Simulation summary

When Br2Hg3Se2 (space group C2/m) (cell and ions relaxed in r2SCAN+rVV10) is calculated with G0W0 from r²SCAN, plus r²SCAN's shift by spin-orbit coupling, the calculated band gap Eg is 2.65 eV. Measurements on it find a band gap of 2.22 eV (direct). We ran CAM-B3LYP on OS6Sn2Sr2Zn (space group P-421m) (geometry optimized with r2SCAN) and found that its calculated band gap Eg is 5.88 eV. Experimentally, OS6Sn2Sr2Zn (P-421m) has a band gap of 3.52 eV. We ran r²SCANh on SbSBr (space group Pnma) and found that its calculated band gap Eg is 2.56 eV. Measurements on it find an optical gap of 2.2 eV (approximate, light absorption). We ran HSE06 on chalcopyrite GaLiTe2 (space group I-42d) and found that its calculated band gap Eg is 2.52 eV. Measurements on it find a band gap of 2.41 eV. We ran HSE06+D3 on GaSb and found that its calculated band gap Eg is 1.10 eV. In the lab, it shows a band gap of 0.7 eV (cubic, 300 K). We ran HSE06 on Mn3O8Ta2 (space group I41/a) (at the r2SCAN+U geometry) and found that its calculated band gap Eg is 3.85 eV. We ran CAM-B3LYP on ferroelectric Bi2Nb2O9Sr (geometry optimized with r2SCAN) and found that its calculated band gap Eg is 6.61 eV. As measured, Bi2Nb2O9Sr (Cmc21) has a band gap of 3.43 eV (orthorhombic). We ran HSE06 on eulytine-type Bi4Ge3O12 (geometry optimized with r2SCAN) and found that its calculated band gap Eg is 4.94 eV. When Bi4Ge3O12 (I-43d) is measured, the band gap is 4.1 eV (eulytite, 298 K, approximate). When orthorhombic Sb2Se3 (space group Pnma) (cell and ions relaxed in r2SCAN+rVV10) is calculated with G0W0 from r²SCAN, the calculated band gap Eg is 1.47 eV. As measured, it has a band gap of 1.2 eV (orthorhombic). When monoclinic O3Sm2 (geometry optimized with r2SCAN) is calculated with an optimally tuned hybrid (remark: 4f levels left out), the calculated band gap Eg is 5.92 eV. Experimentally, O3Sm2 (B-form, C2/m) has an optical gap of 5.04 eV (film, 298 K, UV absorption edge). We ran mBJ on YMnO3 (space group P63cm) (on the r2SCAN+U structure) and found that its calculated band gap Eg is 2.03 eV. Measurements on it find an optical gap of 1.28 eV (hexagonal, single crystal, 298 K, absorption edge). We ran DD-r²SCANH on AlCaN3Si (space group Cc) (geometry optimized with r2SCAN) and found that its calculated band gap Eg is 5.59 eV. When AlCaN3Si (orthorhombic, Cmc21) is measured, the band gap is 4.91 eV. When zircon-type CeO4V is calculated with HSEsol, the calculated band gap Eg is 1.81 eV. In experiments on it, the band gap is 1.8 eV (powder, diffuse reflectance). When marcasite FeTe2 (space group Pnnm) (geometry optimized with r2SCAN) is calculated with PBEsol-1/2, the calculated band gap Eg is 0.15 eV. Measurements on it find a band gap of 0.92 eV (marcasite, polycrystal, thermal gap, from data above 600 K). When half-Heusler PtSbY (geometry optimized with r2SCAN) is calculated with HSE06, the calculated band gap Eg is 0.79 eV. Measurements on it find a band gap of 0.16 eV (high-temperature resistivity). We ran B3LYP on copper metaborate B2CuO4 and found that its calculated band gap Eg is 3.63 eV. When it is measured, the band gap is 4.0 eV (tetragonal, single crystal, optical absorption). When delafossite AgInO2 (space group R-3m) is calculated with r²SCANh, the calculated band gap Eg is 1.50 eV. In experiments on it, the band gap is 2.05 eV (3-layer polytype, powder, diffuse reflectance). We ran PBEsol-1/2 on Bi2Br9Cs3 perovskite (cell and ions relaxed in r2SCAN+rVV10) and found that its calculated band gap Eg is 3.64 eV. Experimentally, Bi2Br9Cs3 (P-3m1) has an optical gap of 2.58 eV (layered vacancy-ordered triple perovskite, powder, 300 K, diffuse reflectance). When Sr2SnS3F2 (space group Pnma) (on the r2SCAN structure) is calculated with G0W0 from r²SCAN, plus r²SCAN's shift by spin-orbit coupling, the calculated band gap Eg is 3.92 eV. In the lab, Sr2SnS3F2 (orthorhombic) shows a band gap of 3.06 eV. We ran HSEsol on monoclinic NdO4P (remark: 4f levels left out) and found that its calculated band gap Eg is 7.53 eV. When Cl4Te (space group C2/c) is calculated with PBE0 (remark: it relaxed far from the starting structure), the calculated band gap Eg is 4.86 eV. We ran SCAN on alpha-ClIn and found that its calculated band gap Eg is 2.57 eV. We ran r²SCANh on chalcopyrite AgGaSe2 (geometry optimized with r2SCAN) and found that its calculated band gap Eg is 1.41 eV. In the lab, it shows a band gap of 1.83 eV. We ran AM05 on AsBrHg3S4 (space group P63mc) and found that its calculated band gap Eg is 1.69 eV. Measurements on AsBrHg3S4 (P63mc) find a band gap of 2.43 eV (optical absorption).